formula  symmetry  case  functional  result  experimental value
BaAg2SnS4  No. 23  +1% (001) biaxial strain, out-of-plane dimension fixed  PBE0@PBE  calculated E_g (direct) 2.822 eV  -
AlCu  P-1  -  DFT-r2SCAN  average volume per atom 13.7 A^3/atom  AlCu (C2/m): volume = 14.03 Å³/atom (diffraction)